When PtSc2Y (space group Cmcm) is calculated with r²SCAN, the L* is 74, the a* value is 2, the b* value is 4 and the C* (CIELAB color) is 5. We ran r²SCAN on InZn4Zr5 (space group P4/mmm) (remark: metallic, and in good metals electrons carry most of the heat) and found that its B/G ratio is 2.63, its speed of sound (longitudinal) is 4.79 km/s, its S-wave velocity V_S is 2.41 km/s, its Debye sound velocity v_D is 2.70 km/s, its characteristic Debye temperature Θ is 301 K and its minimum lattice thermal conductivity is 0.75 W/(m·K). When CsCuRu2O8 (space group R-3) is calculated with r²SCAN, the ΔE_f is -1.00 eV/atom. When Zn3Cs2O4 (space group Ibam) is calculated with r²SCAN, the atomic volume is 17.1 Å3/atom. We ran r²SCAN on La3SiO2N3 (space group Fmm2) and found that its V_zz at the Si nucleus is 3.68 ×10²¹ V/m² and its silicon electric field gradient (EFG) asymmetry parameter is 0.53. We ran r²SCAN shifted to the HSE06 gap on Lu2CuS2O14Te2 (space group P-1) and found that its long-wavelength index of refraction is 1.74, its electronic part of the relative permittivity (ε_el) is 3.03, its real refractive index (589 nm) is 1.76, its long-wavelength Δn is 0.097, its birefringence (λ = 589 nm) is 0.105 and its Abbe's number is 56. When chalcopyrite InAgSe2 (space group I-42d) is calculated with r²SCAN+rVV10 shifted to the HSE06 gap, the long-wavelength index of refraction is 2.76, the electronic part of the relative permittivity (ε_el) is 7.61, the real refractive index (589 nm) is 2.89, the long-wavelength Δn is 0.005, the birefringence (λ = 589 nm) is 0.112 and the direct absorption onset at α = 1 μm⁻¹ is 1.03 eV. Measurements on it find a refractive index of 2.62 (chalcopyrite, at 10600 nm), an electronic permittivity of 7.2 (chalcopyrite) and a size of the birefringence of 0.003 (ne > no). We ran r²SCAN shifted to the HSE06 gap on CsSbO3 (space group R-3) and found that its ordinary index n_o at 589 nm (E ⊥ c) is 1.76 and its index of refraction along c at a wavelength of 589 nm is 1.75. We ran r²SCAN on Sn3Cd2O8 (space group C2/m) and found that its m_n* at 11° to the bc-plane normal is 0.27 m0 and its electron effective mass perpendicular to that direction is 0.24 m0. We ran r²SCAN+rVV10 on BeTl2I4 (space group P2_1) and found that its ⟨q_Bader⟩(Tl) is 0.63 e, its ⟨q_Bader⟩(Be) is 1.62 e and its ⟨q_Bader⟩(I) is -0.72 e. When Ru2FeTa (space group P4/mmm) is calculated with r²SCAN, the ΔE_f is -0.29 eV/atom. When U2PS (space group R-3m) is calculated with r²SCAN, the site-projected magnetic moment of U is 2.28 μ_B, the site-projected magnetic moment of P is -0.08 μ_B and the site-projected magnetic moment of S is -0.05 μ_B. We ran r²SCAN on GaY4CSb (space group Cmcm) and found that its average Bader volume per Y atom is 17.4 Å³, its average Bader volume per Ga atom is 42.8 Å³, its average Bader volume per C atom is 18.0 Å³ and its average Bader volume per Sb atom is 45.5 Å³. When Cr2Al3Y3O12 (space group Ia-3d) is calculated with r²SCAN+U, the ⟨q_Bader⟩(Y) is 2.27 e, the ⟨q_Bader⟩(Al) is 2.55 e, the ⟨q_Bader⟩(Cr) is 1.90 e and the ⟨q_Bader⟩(O) is -1.52 e. When Sc6Rh5Pd (space group Immm) is calculated with r²SCAN, the orbital-resolved DOS at E_F for Sc 3d (eV⁻¹ per Sc atom) is 0.36, the orbital-resolved DOS at E_F for Rh 4d (eV⁻¹ per Rh atom) is 0.38 and the orbital-resolved DOS at E_F for Pd 4d (eV⁻¹ per Pd atom) is 0.32. When Ag2SrP2 (space group I4/mmm) is calculated with r²SCAN, the Re ε_r at 633 nm wavelength is 6.7 and the dielectric loss factor ε″ at 633 nm wavelength is 12. We ran r²SCAN on AgPtPd6 (space group P4/mmm) and found that its T_Curie is 296 K, its molecular-field ordering temperature is 380 K, its Curie–Weiss temperature is 377 K and its energy width of the spin-wave spectrum is 781 meV. We ran r²SCAN on Heusler SnZrCo2 (space group Fm-3m) and found that its atomic volume is 15.3 Å3/atom. Experimentally, it has a volume of 15.13 Å³/atom (diffraction). When Sn2PdMg2 (space group C2/m) is calculated with r²SCAN, the C_abs/V of a small sphere in water (400–700 nm) is 12 μm²/μm³ and the C_abs/V of a small sphere in water (700–1350 nm) is 5.1 μm²/μm³. When Zn2TlCs2F7 (space group I4/mmm) is calculated with r²SCAN, the average Bader volume per Cs atom is 32.5 Å³, the average Bader volume per Tl atom is 24.4 Å³, the average Bader volume per Zn atom is 8.7 Å³ and the average Bader volume per F atom is 13.5 Å³. When PtPdLa2Ge4 (space group Amm2) is calculated with r²SCAN, the C_abs/V of a small sphere in water (400–700 nm) is 17 μm²/μm³ and the C_abs/V of a small sphere in water (700–1350 nm) is 6.6 μm²/μm³. When CsRbB2Br8 (space group P-3) is calculated with r²SCAN+rVV10, the ab-plane effective electron mass is 0.51 m0 and the conduction-band effective mass along c is 0.58 m0. When CaLaIr (space group Pnma) is calculated with r²SCAN, the Re ε_r at 633 nm wavelength is 7.9 and the dielectric loss factor ε″ at 633 nm wavelength is 11. We ran r²SCAN+U on Cr2FeKO8 (space group P-3) and found that its m_e* is 3.10 m0.